First-principles data

With PET-OMat-S (machine-learned potential), we obtain for ordered Ge0.625Si0.375 [Cm, monoclinic] (-1% isotropic strain within the (010) plane) (remark: without LO-TO splitting) a highest-frequency Γ mode without LO–TO splitting of 402 cm⁻¹.
Calculations on Mo2S3Se [Pm] with r2SCAN+rVV10 (remark: without LO-TO splitting) yield a highest-frequency Γ mode without LO–TO splitting of 456 cm⁻¹.
With PET-OMat-S (machine-learned potential), we obtain for HfZr2Zn3 [P4/mmm, tetragonal] (remark: without LO-TO splitting) a highest-frequency Γ mode without LO–TO splitting of 190 cm⁻¹.
With PET-OMat-S (machine-learned potential), we obtain for ZrPd2Au [I4/mmm] (at 20 GPa) (remark: without LO-TO splitting) a highest-frequency Γ mode without LO–TO splitting of 213 cm⁻¹.
With DFT-HSE06, we obtain for RuCoAl [Cmcm, orthorhombic] (remark: without LO-TO splitting) a highest-frequency Γ mode without LO–TO splitting of 397 cm⁻¹.
With HSEsol, we obtain for RuAgZnSn [F-43m] (on the lattice of RuRhZnSn) (remark: doubtful: differences from other cells or methods may come from unequal k-meshes, smearings or other settings; without LO-TO splitting) a highest-frequency Γ mode without LO–TO splitting of 214 cm⁻¹.
Calculations on BaMgAg2Si [I-4m2, tetragonal] with DFT-r2SCAN (remark: without LO-TO splitting) yield a highest-frequency Γ mode without LO–TO splitting of 225 cm⁻¹.
Calculations on fergusonite LuTaO4 [C2/c, monoclinic] (uniaxial strain ε = -1.5% along [001]) with DFT-r2SCAN (remark: without LO-TO splitting) yield a highest-frequency Γ mode without LO–TO splitting of 832 cm⁻¹.
Calculations on ZrTeS4 [P2/m, monoclinic] (under +1.8% shear between [100] and [010]) with HSE06+D3 (remark: without LO-TO splitting) yield a highest-frequency Γ mode without LO–TO splitting of 328 cm⁻¹.
With rVV10, we obtain for WMo3S4Se2Te2 [P3m1, trigonal] (remark: without LO-TO splitting) a highest-frequency Γ mode without LO–TO splitting of 420 cm⁻¹.
With PET-OMat-S+D3(BJ) (machine-learned potential), we obtain for CdPSeTe2 [C2/m, monoclinic] (remark: without LO-TO splitting) a highest-frequency Γ mode without LO–TO splitting of 424 cm⁻¹.
Calculations on CsNaHgF6 [P3m1, trigonal] with DFT-PBEsol (remark: without LO-TO splitting) yield a highest-frequency Γ mode without LO–TO splitting of 455 cm⁻¹.
With DFT-r2SCAN, we obtain for Ga3AlPBi3 [Pmm2] (on the lattice of Ga3AlPSb3) (remark: without LO-TO splitting) a highest-frequency Γ mode without LO–TO splitting of 394 cm⁻¹.
With DFT-r2SCAN, we obtain for ordered Ga0.25Al0.75N [P3m1, trigonal] (uniaxial strain ε = -1.2% along [0001]) (remark: without LO-TO splitting) a highest-frequency Γ mode without LO–TO splitting of 844 cm⁻¹.
Calculations on Ti3Co4Zn [R-3m, rhombohedral] with DFT-PBEsol (remark: without LO-TO splitting) yield a highest-frequency Γ mode without LO–TO splitting of 300 cm⁻¹.
Calculations on L12 Pt3Ag (uniaxial strain ε = -1.6% along [001]) with DFT-PBEsol (remark: without LO-TO splitting) yield a highest-frequency Γ mode without LO–TO splitting of 209 cm⁻¹.
With SevenNet-l3i5 (machine-learned potential), we obtain for Ag3Si2 [R-3m, rhombohedral] (remark: without LO-TO splitting) a highest-frequency Γ mode without LO–TO splitting of 228 cm⁻¹.
Calculations on MnTiF6 [Fm-3m, cubic] (uniaxial strain ε = -2% along [111]) with DFT-r2SCAN (remark: without LO-TO splitting) yield a highest-frequency Γ mode without LO–TO splitting of 642 cm⁻¹.
Calculations on CuSnBi [F-43m, cubic] with PET-OMat-S (machine-learned potential) (remark: without LO-TO splitting) yield a highest-frequency Γ mode without LO–TO splitting of 101 cm⁻¹.
Calculations on CsCdBiCl6 [P312, trigonal] with DFT-HSE06 (remark: without LO-TO splitting) yield a highest-frequency Γ mode without LO–TO splitting of 250 cm⁻¹.
With DFT-r2SCAN, we obtain for Ti3AgGa2 [P4/mmm] (remark: without LO-TO splitting) a highest-frequency Γ mode without LO–TO splitting of 268 cm⁻¹.
With DFT-r2SCAN, we obtain for SnGe2 [Pnnm, orthorhombic] (remark: without LO-TO splitting) a highest-frequency Γ mode without LO–TO splitting of 238 cm⁻¹.
Calculations on YCoAl5 [P4/mmm] (+3% uniaxial strain along [100], other dimensions held) with DFT-r2SCAN (remark: without LO-TO splitting) yield a highest-frequency Γ mode without LO–TO splitting of 394 cm⁻¹.
Calculations on CuIn4Sb4S [R3m, rhombohedral] (fixed CdIn4Sb4S cell) with DFT-PBEsol (remark: without LO-TO splitting) yield a highest-frequency Γ mode without LO–TO splitting of 288 cm⁻¹.
With DFT-HSE06, we obtain for Ta4Ti2C3 [P31m, trigonal] (remark: without LO-TO splitting) a highest-frequency Γ mode without LO–TO splitting of 704 cm⁻¹.
With SevenNet-l3i5 (machine-learned potential), we obtain for Cu3AuInSn [P3m1] (remark: without LO-TO splitting) a highest-frequency Γ mode without LO–TO splitting of 152 cm⁻¹.
With PBEsol+D3(BJ), we obtain for AgSn2 [Fm-3m, cubic] (remark: without LO-TO splitting) a highest-frequency Γ mode without LO–TO splitting of 131 cm⁻¹.
With r2SCAN+D3(BJ)-ATM, we obtain for BaSiF6 [R-3, rhombohedral] (remark: without LO-TO splitting) a highest-frequency Γ mode without LO–TO splitting of 749 cm⁻¹.
Experiment gives CO2 (alpha-CO2 (cubic), Pa-3) a highest zone-centre phonon of 2344 cm⁻¹ (film, 65 K, infrared transmission spectroscopy). With DFT-r2SCAN, we obtain for CO2 [Ibam] (remark: without LO-TO splitting) a highest-frequency Γ mode without LO–TO splitting of 1291 cm⁻¹.
With DFT-r2SCAN, we obtain for Ba2LaTaO6 [R-3] (-1% biaxial strain in the (0001) plane) (remark: without LO-TO splitting) a highest-frequency Γ mode without LO–TO splitting of 796 cm⁻¹.
Calculations on Mg3Zr2 [R-3m] (+1% biaxial strain in the (0001) plane) with EAM (force field) (remark: without LO-TO splitting) yield a highest-frequency Γ mode without LO–TO splitting of 271 cm⁻¹.
Calculations on LiSr2AgO4 [P4/mmm, tetragonal] (uniaxial strain ε = +3% along [001]) with DFT-r2SCAN (remark: without LO-TO splitting) yield a highest-frequency Γ mode without LO–TO splitting of 590 cm⁻¹.